Calculated properties

With r2SCAN, we obtain for AgLaOS in Cmme a Debye temperature ΘD from the average sound velocity of 257.8 K.
Calculations on Sr4SbBiO in I4mm with mBEEF yield a calculated Eg^dir of 1.532 eV.
With PBEsol, we obtain for TiLaN2 in R-3m a lowest Γ-point phonon frequency excluding acoustic modes (imaginary reported as negative) of 120.9 1/cm, a phonon-limited basal-plane resistivity at room temperature of 21.14 micro-ohm cm, a ρc (phonon-limited, 300 K) of 23.81 micro-ohm cm, a dimensionless electron–phonon coupling λel-ph of 0.557 and an electron mean free path at room temperature of 5.819 nm.
With r2SCAN+D3(BJ), we obtain for orthorhombic BaSi2 (remark: doubtful: it includes the strain energy of another functional's geometry) a formation enthalpy of -0.46 eV atom⁻¹. When it is measured, the formation enthalpy is -140 kJ/mol, or -0.484 eV/atom (powder, Knudsen effusion vapour pressures).
With r2SCAN, we obtain for AlCuPt2 in Cmmm a density of states within about 0.2 eV of the Fermi energy of 0.286 states/eV per atom, an average vF of 7.876 10⁵ m/s and a total-energy difference E − E_P4/mmm of 38.01 meV per atom.
With r2SCAN, we obtain for TiSi2C3 in P63mc ([0001] axis strained uniaxially by +1%) (remark: without LO-TO splitting) a highest Γ-point phonon frequency of 860 1/cm.
Calculations on Au3Ni2Ti3 in P-62m with HSE06 yield a mean atomic volume of 15.1 Å^3/atom.
Calculations on Pb5SrTe6 in C2/m (+3% equibiaxial strain in (010)) with DD-RSH-CAM yield a calculated Eg^dir of 1.403 eV.
With PET-OMAD-S (machine-learned potential), we obtain for Cu4Ag2Ca in I4/mmm a formation enthalpy of 0.00 eV atom⁻¹.
Calculations on Bi2Mg4AsPO12 in Amm2 (at 6 gigapascals) with optB88-vdW yield a calculated Eg^dir of 3.803 eV.
With TPSS, we obtain for KLaSn2O6 in Imm2 (remark: doubtful: it includes the strain energy of another functional's geometry) a formation enthalpy of -2.16 eV atom⁻¹.
Calculations on Rb2SeCl4IBr in I4mm with r2SCAN yield a mass density of 3.453 g cm⁻³, a mean nearest-neighbor separation of 2.760 Å, an a-axis length of 7.488 Å, a length of lattice vector c of 10.27 Å, a ⟨dNN⟩ for Br of 2.625 Å and a ⟨dNN⟩ for I of 2.761 Å.